First-principles data

## AlN (Fm-3m)
AFQMC results
average volume per atom: 8.3 Å^3/atom
expt.: AlN (P63mc): volume 10.43 Å³/atom (diffraction)